First-principles data

LDA predicts that Ba1 K1 P1 in F-43m, cubic (-1.2% (110) biaxial strain) has a mean atomic volume of 34 A^3/atom.
HSE06 predicts that Au1 Br2 I3 Tl2 in P-1, triclinic has a mean atomic volume of 41 A^3/atom.
r²SCAN predicts that Ba1 O4 Ru1 in I4₁/amd, tetragonal has a mean atomic volume of 19 A^3/atom.
PET-OMat-S (machine-learned potential) gives Cd2HgS2Te in Cm a mean atomic volume of 30 A^3/atom.
PET-MAD-S 1.6 (machine-learned potential) gives Ag2 Bi1 Cl6 Li1 in R3, rhombohedral a mean atomic volume of 24 A^3/atom.
HSE06+D3 gives Al2Si4Se11 in P-1 a mean atomic volume of 28 A^3/atom.
r²SCAN gives Ag1 Pt2 Sc1 in P4/mmm, tetragonal a mean atomic volume of 16 A^3/atom.
r²SCAN gives Al6 Ni1 Pt1 Ti4 in Imm2, orthorhombic (+1% (001) biaxial strain) a mean atomic volume of 15 A^3/atom.
SevenNet-0 (machine-learned potential) gives Cu3 Ir1 Ta4 in Pmmm, orthorhombic (uniaxial strain ε = +2.25% along [010]) a mean atomic volume of 15 A^3/atom.
EAM (force field) predicts that Cu3 Ni1 Pt4 in P4/mmm, tetragonal (uniaxial strain ε = +3% along [100]) has a mean atomic volume of 13 A^3/atom.
PBEsol gives Al1 Ge1 Pt1 Y1 in Cmcm, orthorhombic (-3% (001) biaxial strain) a mean atomic volume of 18 A^3/atom.
LDA gives Hg1 Mg1 Pb2 S4 in Pmm2, orthorhombic a mean atomic volume of 22 A^3/atom.
PET-OMAD-S (machine-learned potential) predicts that copper vanadium selenide in I-42m, tetragonal has a mean atomic volume of 20 A^3/atom.
PBEsol predicts that As2 B1 Ga1 Si4 in I-4, tetragonal has a mean atomic volume of 19 A^3/atom.
PET-MAD-S 1.6+D3(BJ) (machine-learned potential) predicts that Bi1 Br1 Po1 in P3m1, trigonal (uniaxial strain ε = +3% along [11-20]) has a mean atomic volume of 36 A^3/atom.
LDA gives C₂H₆Zn in P2₁/c, monoclinic (P = 3 GPa) a mean atomic volume of 7 A^3/atom.
MACE-MPA-0 (machine-learned potential) predicts that In2 Mo1 O6 in I-42m, tetragonal has a mean atomic volume of 14 A^3/atom.
PET-MAD-S 1.6+D3(BJ) (machine-learned potential) predicts that sodium bismuth disulfide in P4/mmm, tetragonal has a mean atomic volume of 22 A^3/atom.
rVV10 gives C₁₆H₁₂Se₂ in P2₁/c, monoclinic a mean atomic volume of 11 A^3/atom.
rVV10 gives C₁₀H₁₀Cl₄N₂Pt in C2/m, monoclinic (P = 1.5 GPa) a mean atomic volume of 11 A^3/atom. Experiment gives C10H10Cl4N2Pt (C2/m) at ambient pressure a volume of 11.74 Å³/atom (173 K, diffraction).
Stillinger-Weber (force field) gives Cd5Hg2Te7 in R3m a mean atomic volume of 34 A^3/atom.
HSE06 gives lithium tetrachlorogallate in I-4, tetragonal (P = 1 GPa) a mean atomic volume of 25 A^3/atom.
r²SCAN predicts that Co1 Fe3 Ni7 Pt1 in Pmmm, orthorhombic has a mean atomic volume of 11 A^3/atom.
HSE06 gives Cs1 F6 La1 Pb1 in P31c, trigonal (ordered, space group P3, 100% unlike pairs) a mean atomic volume of 18 A^3/atom.